DFT results

Cu3Sn (P63/mmc, #194) by DFT-r2SCAN => bulk modulus 125 GPa [measured: Cu3Sn (Pmmn): bulk modulus = 113.8 GPa (ultrasonic pulse-echo)]
LiInSe2 (I41/amd, #141) by r²SCAN+rVV10 => bulk modulus 47 GPa
Sr12Bi11Cu12CmS36 (Pm, #6) by DFT-r2SCAN => bulk modulus 52 GPa
TiTaRu2IrGeSi (Cc, #9) by DFT-r2SCAN => bulk modulus 230 GPa